Computed values

According to HSE06, GaIn3N4 (P-43m, #215) has a theoretical lowest direct band-gap energy E_dir of 0.800 eV.

At the HSE06@PBE level, Li2SrMgP2O8 (P-3, #147) shows a theoretical lowest direct band-gap energy E_dir of 7.558 eV.

At the r2SCAN level, zinc-blende CdS (F-43m) shows a theoretical lowest direct band-gap energy E_dir of 1.512 eV. Experiment gives it a band gap of 2.4 eV (zincblende, 300 K, direct).

According to GW (G0W0 from PBE), SiGe (I-4m2, #119) has a theoretical lowest direct band-gap energy E_dir of 1.049 eV.

At the GW (G0W0 from PBE) level, half-Heusler ScNiBi (under biaxial strain of -0.8% in the (001) plane) shows a theoretical lowest direct band-gap energy E_dir of 0.847 eV.

According to GLLB-SC, NbOCl3 (P-421m, #113) (under uniaxial strain of +3.6% in the [100] direction) has a theoretical lowest direct band-gap energy E_dir of 4.870 eV.

According to r2SCAN, Al2PSb (P3m1, #156) has a theoretical lowest direct band-gap energy E_dir of 0.705 eV.

According to PBE0@PBE, Mg2Pd3O8 (P63mc, #186) has a theoretical lowest direct band-gap energy E_dir of 3.212 eV.

At the LDA level, tetragonal PbTiO3 (P4mm) (+3% biaxial strain in the (001) plane, other dimensions held) shows a theoretical lowest direct band-gap energy E_dir of 1.949 eV.

According to PBE, Sc2InN3 (P-3m1, #164) has a theoretical lowest direct band-gap energy E_dir of 2.153 eV.

According to PBE0@PBE, WMo3Se8 (P-6m2, #187) (under biaxial strain of +1.5% in the (0001) plane, other dimensions fixed) has a theoretical lowest direct band-gap energy E_dir of 2.455 eV.

According to HSE06@PBE, BeZnSeTe (Pmm2, #25) (under biaxial strain of +3.6% in the (100) plane, other dimensions fixed) has a theoretical lowest direct band-gap energy E_dir of 1.883 eV.

At the HSE06 level, NaSnP (P63mc, #186) (under biaxial strain of +2% in the (10-10) plane) shows a theoretical lowest direct band-gap energy E_dir of 1.550 eV.

According to HSE06@PBE, Ga3AlO6 (R3, #146) has a theoretical lowest direct band-gap energy E_dir of 5.233 eV. In experiments on Al0.5Ga1.5O3 (alloy, monoclinic beta, C2/m), the band gap is 5.15 eV (film, XPS energy loss onset).

According to HSE06, wurtzite CuCl (P63mc) has a theoretical lowest direct band-gap energy E_dir of 2.488 eV. As measured, CuCl (F-43m) has a band gap of 3.31 eV.

At the HSE06@PBE level, alpha-GaAsO4 (P3121) shows a theoretical lowest direct band-gap energy E_dir of 4.989 eV.

According to GW (G0W0 from PBE), wurtzite AlN (P63mc, #186) (under uniaxial strain of +0.75% in the [11-20] direction) has a theoretical lowest direct band-gap energy E_dir of 5.728 eV. When unstrained AlN (P63mc) is measured, the band gap is 6.1 eV (direct).

According to r2SCAN0, CdZnTe2 (P3m1, #156) (under biaxial strain of -1% in the (0001) plane) has a theoretical lowest direct band-gap energy E_dir of 2.496 eV.

At the LDA level, Cu2InGaO4 (P-3m1) shows a theoretical lowest direct band-gap energy E_dir of 1.024 eV.

At the GW (G0W0 from PBE) level, GeS2 (P42/nmc) (-4.5% biaxial strain in the (001) plane) shows a theoretical lowest direct band-gap energy E_dir of 2.817 eV.

At the PBE level, MgCdZnO3 (P3m1, #156) (under uniaxial strain of -1.5% in the [1-100] direction) shows a theoretical lowest direct band-gap energy E_dir of 0.978 eV.

According to HSE06@PBE, 4H-ZnS (relaxed from P63mc polymorph 2) has a theoretical lowest direct band-gap energy E_dir of 3.465 eV. In experiments on it, the band gap is 3.85 eV (4H).

At the PW91 level, wurtzite LiCl (under biaxial strain of -0.8% in the (0001) plane) shows a theoretical lowest direct band-gap energy E_dir of 6.124 eV. In the lab, unstrained LiCl (NaCl structure, Fm-3m) shows a band gap of 9.4 eV.

According to PBE, MgO (P42/mnm, #136) (lattice parameters set to ZnO values) has a theoretical lowest direct band-gap energy E_dir of 3.709 eV. Experimentally, unstrained MgO (Fm-3m) has a band gap of 7.8 eV (direct).